{"compound": "orthorhombic silicon monophosphide", "space_group": "Cmc2_1", "method": "OFR2", "calculated direct band gap [eV]": 1.395, "expt.": "band gap = 1.71 eV"}
{"compound": "carbon dioxide phase III", "system": "uniaxially strained by -2.4% along [100]", "method": "DD-r2SCANH", "calculated direct band gap [eV]": 12.37}
{"compound": "magnesium orthostannate", "space_group": "C2/m", "system": "+1.5% strain along [100], no Poisson relaxation", "method": "RS-DDH", "calculated direct band gap [eV]": 5.374}
{"compound": "NaBiCl6", "space_group": "R-3m", "method": "GW (G0W0 from HSE06)", "calculated direct band gap [eV]": 3.435}
{"compound": "zinc-blende BeS", "space_group": "F-43m", "system": "+1% biaxial strain in the (001) plane", "method": "hybrid DFT (HSE06)", "calculated direct band gap [eV]": 6.783, "hole conductivity effective mass (directional harmonic mean) [m₀]": 0.483, "strain energy [meV atom⁻¹]": 1.534, "mean biaxial stress (tension positive) [GPa]": 1.759}
{"compound": "Cd3MgS3Te", "space_group": "P3m1", "system": "pressure: 4 GPa", "method": "PBEsol+U", "remark": "doubtful: the gap is so narrow that the bands may be crossed or inverted", "calculated direct band gap [eV]": 0.138}
{"compound": "CaVAsO6", "space_group": "P312", "method": "LC-ωPBE", "calculated direct band gap [eV]": 8.668}
{"compound": "C14H4Se12", "space_group": "P2_1", "method": "HSE06+D3", "calculated direct band gap [eV]": 1.991, "hole conductivity effective mass (directional harmonic mean) [m₀]": 1.014}
{"compound": "Hf2N2Se", "space_group": "P6_3/mmc", "system": "(0001) in-plane biaxial strain of +0.8%", "method": "hybrid DFT (HSE06)", "calculated direct band gap [eV]": 2.750}
{"compound": "calcium disulphide", "space_group": "Pna2_1", "method": "DFT (r2SCAN)", "calculated direct band gap [eV]": 2.501}
{"compound": "15R-zinc monosulfide", "system": "uniaxially strained by -0.75% along [0001]", "method": "hybrid DFT (HSE06)", "calculated direct band gap [eV]": 3.381, "hole conductivity effective mass (directional harmonic mean) [m₀]": 0.439, "strain energy [meV atom⁻¹]": 0.476, "σ (uniaxial, tension positive) [GPa]": -1.070, "expt.": "ZnS (sphalerite, F-43m): band gap = 3.8 eV (p-type); unstrained ZnS (phase not stated): hole mass = 0.59 m_e"}
{"compound": "C18H12N4", "space_group": "P-1", "system": "pressure: 1 GPa", "method": "AM05", "calculated direct band gap [eV]": 1.387}